First-principles data

crystal & space group & system & measured & theory & remark & result \\
\hline
TaVTi$_{2}$Se$_{8}$ & P$\bar{1}$ & - & - & rVV10 & - & theoretical VBM–CBM gap 0.00 eV \\
K$_{3}$Na$_{2}$AuO$_{2}$Te & P$\bar{4}$m2 & - & - & TM & - & hole conductivity effective mass (directional harmonic mean) 1.471 m0 \\
MgB$_{2}$O$_{4}$ & I4/m & - & - & PBEsol & - & E$_{f}$ -2.48 eV/atom \\
PuRu & Pm-3m & +2.4% uniaxial strain along [110], other dimensions held & - & PBEsol & doubtful; without LO-TO splitting & highest optical phonon frequency at Γ 119 1/cm \\
Co$_{6}$NiTa$_{2}$V$_{2}$ & P3m1 & - & - & PBEsol & - & volume per atom 12.1 Å³/atom \\
PtLi$_{5}$ & C2/m & - & - & SevenNet-0 (machine-learned potential) & - & K$_{0}$ 25 GPa \\
SiC & P3m1 & +1% uniaxial strain along [1-100] & unstrained SiC (α, wurtzite, P63mc): refractive index = 2.65 (300 K) & PBEsol & - & energy at which optical absorption first reaches 10 per micrometre 4.484 eV; optical reflectivity at a wavelength of 589 nm 23.06 %; refractive index at 589 nm 2.848; optical constant k at λ = 589 nm 0.000; refractive index at 193 nm 4.059; optical constant k at λ = 193 nm 2.159 \\
Mg$_{2}$Cd$_{3}$Se$_{3}$Te$_{2}$ & R3m & -1.5% isotropic strain within the (10$\bar{1}$0) plane & - & r2SCAN & - & a-axis length 4.454 Å; unit-cell parameter c 53.13 Å; density ρ 4.868 g/cm3; ⟨d$_{NN}$⟩ 2.643 Å; minimum distance from Mg to its nearest neighbors 2.548 Å; longest Mg bond length in the first coordination shell 2.737 Å \\
Au$_{6}$Mn$_{5}$ & Immm & - & - & r2SCAN & not the ground state & volume per atom 17.2 Å³/atom \\
TiVMo$_{2}$O$_{6}$ & R3 & uniaxially strained by -2% along [0001] & - & r2SCAN & - & average lateral strain 0.995 % \\
Mg2Ge2S3Se & R-3m & - & - & PET-OMat-S (machine-learned potential) & without LO-TO splitting & highest optical phonon frequency at Γ 338 1/cm \\
C$_{6}$N$_{4}$ & P$\bar{4}$3m & - & - & r²SCAN+D3(BJ) & - & density ρ 3.311 g/cm3; ⟨d$_{NN}$⟩ 1.424 Å; a-axis length 5.046 Å; shortest distance between carbon and a neighbouring atom 1.420 Å \\
KCu4As3 & P4/mmm & - & - & PET-OMat-S (machine-learned potential) & - & lowest zone-centre optic mode frequency (negative when imaginary) 52.59 1/cm \\
FeCo$_{2}$Al$_{3}$ & I4/mmm & I4/mmm ordered phase, 56% dissimilar pairs & - & MACE-MPA-0 (machine-learned potential) & - & energy relative to the P4/mmm ordering -7.591 meV atom⁻¹ \\
VPd$_{2}$ & Immm & - & volume = 14.18 Å³/atom (diffraction) & r2SCAN & - & volume per atom 14.1 Å³/atom \\
Ti$_{3}$SbO$_{2}$ & P$\bar{3}$m1 & at 12 GPa & - & r2SCAN & - & DOS within ~0.2 eV of E$_{F}$ 0.735 states/eV per atom \\
HfPdMn & I4mm & - & - & PET-OMat-S (machine-learned potential) & - & K$_{0}$ 113 GPa \\
SnGe7SeTe7 & Cm & - & - & PET-OMat-S (machine-learned potential) & - & lowest zone-centre optic mode frequency (negative when imaginary) 37.38 1/cm \\
Sc2Ir2Zn & Immm & - & - & SCAN & - & DOS within ~0.2 eV of E$_{F}$ 0.508 states/eV per atom \\
Li$_{2}$Si$_{3}$O$_{7}$ & Pbcm & uniaxially strained by -0.8% along [100] & - & r2SCAN & doubtful & hole conductivity effective mass (directional harmonic mean) 4.857 m0 \\
PbGeSeO$_{6}$ & P312 & uniaxially strained by +0.75% along [0001] & - & HSE06 & - & a-axis length 4.905 Å; unit-cell parameter c 5.559 Å; density ρ 6.520 g/cm3; ⟨d$_{NN}$⟩ 1.893 Å; minimum distance from Pb to its nearest neighbors 2.565 Å; longest Pb bond length in the first coordination shell 2.565 Å \\
CaRh$_{3}$Sn$_{2}$ & P6/mmm & - & - & optB88-vdW & doubtful & DOS within ~0.2 eV of E$_{F}$ 0.390 states/eV per atom \\
Zr$_{2}$PtPd & P2$_{1}$/m & - & - & r2SCAN & - & average nearest-neighbor distance at the 9-coordinate Pd site 2.847 Å \\
BaAg$_{2}$ZnPb & Imm2 & - & - & PET-MAD-S 1.6 (machine-learned potential) & - & G$_{H}$ 16.33 GPa; aggregate Young's modulus Y (VRH) 43.57 GPa; ν$_{H}$ 0.334; aggregate compressional wave velocity V$_{P}$ 2.860 km s⁻¹; transverse elastic wave velocity in the polycrystal 1.428 km s⁻¹; Debye characteristic temperature from elastic data 161.1 K \\
TiNi$_{4}$Au & F$\bar{4}$3m & at 10 GPa & - & r2SCAN & - & volume per atom 11.7 Å³/atom \\
In$_{6}$P$_{3}$AsSb$_{2}$ & P3m1 & uniaxially strained by +1% along [0001] & - & OFR2 & - & E$_{strain}$ 1.228 meV atom⁻¹; uniaxial stress (tension positive) 0.896 GPa \\
NbAu$_{2}$ & P6/mmm & (0001) biaxial strain, ε$_{∥}$ = +3%, ε$_{⊥}$ = 0 & - & PET-OMAD-S (machine-learned potential) & - & E$_{strain}$ 41.79 meV atom⁻¹; average in-plane normal stress (+ tensile, − compressive) 12.14 GPa \\
Ti2WCr2Mo & C2/m & on the lattice of Zr2WCr2Mo & - & OFR2 & - & DOS within ~0.2 eV of E$_{F}$ 0.588 states/eV per atom \\
TaNb$_{2}$MoS$_{8}$ & Pmm2 & uniaxially strained by -0.5% along [100] & - & GFN1-xTB (tight binding) & doubtful: this method may have relaxed the cell to another structure than the given one & volume per atom 16.7 Å³/atom \\
Y2H2BrI3 & P-6m2 & P3m1 order with 15% unlike pairs & - & CAM-B3LYP & doubtful: it includes the strain energy of another functional's geometry & energy difference ΔE with respect to the P3m1 arrangement having 20% dissimilar-atom pairs 0.603 meV atom⁻¹ \\
cubic perovskite KYbF$_{3}$ & - & - & - & r²SCAN+rVV10 & - & average electron effective mass 0.52 m0 \\
LaAu$_{2}$InO$_{4}$ & C2/m & - & - & SevenNet-l3i5 (machine-learned potential) & - & E$_{f}$ -1.55 eV/atom \\